Calculated properties

platinum telluride PtTe (P63/mmc); DFT (LDA); volume: 21.3 Å³/atom; vs measured: volume 19.93 Å³/atom (diffraction)